DFT results

1. Fe5Co2 (C2/m): MACE-MPA-0 (machine-learned potential) (remark: without LO-TO splitting) maximum zone-center phonon frequency (no LO-TO splitting) 278 cm⁻¹
2. Fe3AlH (Pm-3m), -2.4% uniaxial strain along [110]: DFT (LDA) total magnetic moment per atom 1.17 μB per atom
3. Hf2Zr3N5 (I4/mmm): MACE-MPA-0 (machine-learned potential) C44 102.3 GPa, Poisson's ratio (Voigt–Reuss–Hill average) 0.292, longitudinal sound speed in the polycrystalline material 6.663 km/s, S-wave velocity of the polycrystalline material 3.612 km/s, θD^el 524.0 K
4. CuGaPCl (I212121): DFT (PBE) V/N 21.9 Å3/atom
5. lead zirconate (Amm2): MACE-MPA-0 (machine-learned potential) formation energy from the elements -2.59 eV atom⁻¹
6. nickel monosilicide (Pmmn), +1% uniaxial strain along [010]: DFT (PBEsol) mean density of states in a window of roughly ±0.2 eV centred on EF 0.275 states/eV per atom, average vF 5.866 10⁵ m/s
7. SnSi3O8 (Pmmm): DFT (PBEsol) (remark: doubtful: it includes the strain energy of another functional's geometry) ΔE relative to the Immm configuration 48.31 meV per atom
8. InFeO3 (R3c), spins ferromagnetic: DFT (LDA) formation energy from the elements -1.66 eV atom⁻¹
9. YAlB2N4 (P3m1): DFT (LDA) (remark: doubtful: it includes the strain energy of another functional's geometry) formation energy from the elements -0.68 eV atom⁻¹
10. Fe2Mn (I4/mmm), -1.5% uniaxial strain along [110]: LAK total magnetic moment per atom 3.15 μB per atom
11. 2H-WSSe (P63mc): HSE06@PBE calculated band gap 1.36 eV [experiment: WSSe (P3m1): optical gap 1.9 eV (film, 1 layer, 0 K, photoluminescence)]
12. LiCaP (P-62m): HSE06@PBE calculated minimum direct band gap 2.325 eV